Simulation summary

## trigonal Cd2AsBr [P3m1], gallium atom occupying a cadmium lattice site (GaCd) (4-fold site), 1 in 18
DFT-PBE results
remark: doubtful
calculated largest energy gap near the Fermi level: 0.338 eV

## BaS2 [C2/c]
MS2 results
remark: doubtful: it includes the strain energy of another functional's geometry
E_f: -1.61 eV atom⁻¹

## rhombohedral InGaAl3N5 [R3m]
DFT-HSE06 results
calculated largest energy gap near the Fermi level: 2.339 eV
calculated highest occupied to lowest unoccupied eigenvalue gap: 2.339 eV

## orthorhombic ordered In0.6Al0.4As [Imm2]
HSE06@PBE results
calculated minimum direct band gap: 1.109 eV

## orthorhombic ordered GeSe0.5S0.5 [Pmc2_1], 2D sheet, 3 layers
rev-vdW-DF2 results
mean NN distance: 2.485 Å
height difference Δz between the highest and lowest atoms: 13.40 Å
average spacing between neighboring layers: 5.387 Å

## CaF2-type NiSi2, (111) slab, 6.3 Å film
DFT-PBE results
work function: 4.53 eV
experiment: NiSi2 (Fm-3m): work function = 5.03 eV

## eta-AuSn4 [Ccce], (001) slab, 6.5 Å film
optB88-vdW results
remark: doubtful
electronic density of states near the Fermi level (within about 0.2 eV): 0.588 states/eV per atom

## rhombohedral ZrSiC2 [R3m], nitrogen atom occupying a carbon lattice site (NC) (next to 1 Si), under +3.6% of biaxial strain in the (0001) plane (on the ordered crystal's own axes), 1 in 14
mBJ results
remark: doubtful
total magnetization of the cell: 0.473 Bohr magnetons
largest local spin magnetic moment μ_spin: 0.038 Bohr magnetons

## orthorhombic TaW2 [Fmmm], (001) slab, 6.8 Å film
WC results
work function: 4.65 eV

## ZnSiN2 [R3m], (11-20) surface, 9.1 Å film
SevenNet-l3i5+D3(BJ) (machine-learned potential) results
E_surf: 1.49 J/m²

## HfSnO4 [Cmmm]
SevenNet-0+D3(BJ) (machine-learned potential) results
E_f: -2.71 eV atom⁻¹

## rock-salt PbTe [Fm-3m]
DFT-PBE results
Voigt–Reuss–Hill shear modulus: 24.05 GPa
modulus of elasticity (Hill average): 59.89 GPa
elastic stiffness constant C11: 105.3 GPa
elastic stiffness constant C12: 6.08 GPa
elastic stiffness constant C44: 14.12 GPa
Poisson's ratio (Hill): 0.245
experiment: shear modulus = 23.1 GPa, Young's modulus = 56 GPa (cubic, 293 K, polycrystal average from single-crystal data), C11 = 107.2 GPa (altaite, 298 K), C12 = 7.7 GPa (single crystal, 298 K, adiabatic), C44 = 13.22 GPa (single crystal, 300 K), Poisson's ratio = 0.256 (isotropic average of measured elastic constants)